DFT results

Measurements on HfIr3 (Pm-3m) find a volume of 15.23 Å³/atom (diffraction). Cu3Au-type HfIr3 was studied in HSE06, where its average volume per atom equals 15.2 Å3/atom. Within HSEsol, TiV2CN2 (P-3m1) is found to have a near-Fermi-level density of states (DOS, window half-width ≈ 0.2 eV) of 0.385 states/eV per atom.